Q: What does r2SCAN give for a (110) slab of Ba₃PtS₂ (I4/mmm)?
A: The ionization energy is 4.27 eV.

Task: estimate the r2SCAN+rVV10 result for a (0001) slab of niobium disulphide (R-3m).
Answer: work function 5.48 eV

Q: What does r2SCAN give for Na₅Ca₂N (R-3m)?
A: The formation energy is -0.33 eV per atom.

Q: What does HSE06 give for CsSn₂I₅ (C2/m)?
A: The calculated band gap is 1.31 eV.

Q: What does r2SCAN+D4 give for ZrTe (P4/nmm)?
A: The density is 7.08 g/cm³, the energy above competing phases is 47 meV/atom and the states at Fermi level is 0.38 per eV per atom.

Task: estimate the BSE on r2SCAN result for tantalum(V) oxybromide (C2/m).
Answer: linear dichroism of the O K edge 4.33 Mb and depth of the O K edge's first peak under the conduction band by the Bethe-Salpeter equation 0.7 eV

Q: What does Boltzmann equation in r2SCAN give for BaAgTiSbO6 (F-43m) (temperature: 300)?
A: The mean width of the phonons, as a share of their frequency, in r2SCAN at 300 K is 8.1 %.

Q: What does r2SCAN, at 300 K with vibrations give for Ca₃MgAl₆O₁₃ (R3m)?
A: The volume at 300 K with vibrations by r2SCAN is 14.24 Å³ per atom.

Q: What does Boltzmann equation in r2SCAN+D4 give for 2H-molybdenum(IV) selenide (P6₃/mmc) (temperature: 300)?
A: The mean lattice thermal conductivity in r2SCAN with dispersion forces at 300 K is 35.8 W/(m K), the lattice thermal conductivity in its worst direction at 300 K by the Boltzmann equation in r2SCAN is 2.37 W/(m K), the ratio of the best direction's lattice thermal conductivity to the worst's at 300 K by the Boltzmann equation in r2SCAN is 22.21, the mean width of the phonons, as a share of their frequency, at 300 K by the Boltzmann equation in r2SCAN is 0.32 % and the share of the lattice thermal conductivity that is tunnelling between modes at 300 K by the Boltzmann equation in r2SCAN is 0.10 %.
As measured, it has a thermal conductivity of 2.5 W/(m K) (along c, 295 K, time-domain thermoreflectance).

Task: estimate the PBE0 result for Ca₃ZrTi₂Si₃O₁₅ (C2/c).
Answer: calculated band gap 5.79 eV

Task: estimate the HSE06 result for CsLiMg₃Bi₂Se (Aem2).
Answer: calculated band gap 1.63 eV

Task: estimate the HSE06 result for TlCaF₃ (R3c).
Answer: calculated band gap 5.65 eV